Formula & Symmetry & Functional & Result & experiment \\
\hline
tetragonal GaIrFe$_2$ & P4/mmm & r²SCAN & reflectivity (450 nm) 51 %; reflectivity (550 nm) 64 %; reflectivity (633 nm) 63 %; reflectivity (650 nm) 64 % & - \\
tetragonal InScLa$_2$O & P4/mmm & r²SCAN & 5d-projected local density of states at the Fermi level per eV per lanthanum atom 0.93; 4f-projected local density of states at the Fermi level per eV per lanthanum atom 0.12; 3d-projected local density of states at the Fermi level per eV per scandium atom 1.19; 5s-projected local density of states at the Fermi level per eV per indium atom 0.014; 5p-projected local density of states at the Fermi level per eV per indium atom 0.30; 2p-projected local density of states at the Fermi level per eV per oxygen atom 0.035 & - \\
monoclinic NiSn$_3$P$_4$O$_{16}$ & Pm & r2SCAN+U & average Bader charge of Ni 1.47 e; average Bader charge of Sn 2.33 e; average Bader charge of P 3.86 e; average Bader charge of O -1.49 e & - \\
monoclinic C$_6$H$_2$N$_3$Cl$_3$ & P2$_1$ & HSE & calculated lowest direct bandgap 4.24 eV; calculated E$_{gap}$ with SO coupling 4.08 eV & - \\
orthorhombic VNbS$_2$ & Pnma & r²SCAN & N(E$_F$) 0.21 per eV per atom & - \\
tetragonal Sr$_4$SiP$_4$ & P4$_2$/nmc & r2SCAN+rVV10 & CBM effective mass 0.68 m_0 & - \\
rhombohedral HfCd$_2$PbO$_6$ & R3 & r²SCAN & Bader volume averaged over Pb sites 13.6 Å3; Bader volume averaged over Cd sites 14.8 Å3; Bader volume averaged over Hf sites 10.1 Å3; Bader volume averaged over O sites 13.2 Å3 & - \\
Pb2PdUS5 & Cmc21 & r²SCAN & shortest Pd–S distance 2.35 Å; shortest U–S distance 2.64 Å; shortest Pb–S distance 2.78 Å & - \\
orthorhombic IrPtBa$_2$N$_2$ & Pmmm & r²SCAN & average Bader charge of Ba 1.37 e; average Bader charge of Pt -0.10 e; average Bader charge of Ir -0.16 e; average Bader charge of N -1.24 e & - \\
C12H8N2NaO8P & P-1 & r2SCAN+rVV10 & convex hull distance ΔE$_{hull}$ 414 meV per atom; cohesive energy of the solid 5.10 eV per atom; theoretical density 1.86 g/cm³ & - \\
tetragonal AuMg$_4$Y$_5$ & P4/mmm & r²SCAN & formation energy per atom -0.27 eV per atom & - \\
monoclinic IrCs$_4$O$_4$ & C2/m & r²SCAN & Cs 5p electron count per atom (filled states) 5.9; centroid of the occupied Cs 5p PDOS (E$_{VBM}$ = 0) -9.20 eV; Ir 5d electron count per atom (filled states) 6.7; centroid of the occupied Ir 5d PDOS (E$_{VBM}$ = 0) -3.74 eV; O 2p electron count per atom (filled states) 5.1; centroid of the occupied O 2p PDOS (E$_{VBM}$ = 0) -2.89 eV & - \\
SrCa8Pd6 & R-3 & r²SCAN & Bader volume averaged over Sr sites 20.7 Å3; Bader volume averaged over Ca sites 16.4 Å3; Bader volume averaged over Pd sites 41.0 Å3 & - \\
WO(AsO4) & C2/c & r2SCAN+U & stiffness matrix element C$_{46}$ -7.2 GPa & - \\
monoclinic K$_3$GeSe$_3$ & C2/m & HSE & calculated lowest direct bandgap 2.88 eV; calculated E$_{gap}$ with SO coupling 2.83 eV & - \\
monoclinic CdAg$_2$SiTeSe$_3$ & Cm & GW (G₀W₀@r2SCAN) & calculated lowest direct bandgap 1.38 eV; Z$_{VBM}$ 0.76; Z$_{CBM}$ 0.79; calculated E$_{gap}$ with SO coupling 1.33 eV; calculated smallest same-k valence-to-conduction gap with SOC 1.33 eV & - \\
Ag3Bi & Pmmn & r²SCAN & stiffness matrix element C$_{44}$ 6.3 GPa; stiffness matrix element C$_{55}$ 25.9 GPa; stiffness matrix element C$_{66}$ 25.0 GPa & - \\
monoclinic NbBaCsSe$_4$ & P2$_1$/m & HSE & calculated E$_{gap}$ 2.53 eV & - \\
monoclinic Ce$_2$CaCs$_2$Se$_6$ & C2/m & r2SCAN+rVV10 & stiffness matrix element C$_{46}$ 5.8 GPa & - \\
trigonal BaFe$_2$P$_2$O$_8$ & P3$_1$21 & r2SCAN+U & calculated lowest direct bandgap 2.95 eV & BaFe2P2O8 (R-3): optical gap = 1.5 eV (optical spectroscopy) \\
K2Se & Pnma & r2SCAN+rVV10 shifted to the HSE06 gap & refractive index for 589 nm light polarised parallel to the a-axis 1.99; refractive index along the b axis at 589 nm 1.98; n$_c$(589 nm) 2.00 & - \\
orthorhombic Ga$_2$Ta$_5$As & Fmmm & r²SCAN & density of states at the Fermi level with spin-orbit coupling 0.50 per eV per atom & - \\
orthorhombic Ru$_3$WV$_4$ & Pmmm & r²SCAN & formation energy per atom -0.29 eV per atom & - \\
hexagonal TaSn$_2$S$_2$ & P6$_3$/mmc & r2SCAN+rVV10 & average Bader charge of Sn 0.13 e; average Bader charge of Ta 1.78 e; average Bader charge of S -1.02 e & - \\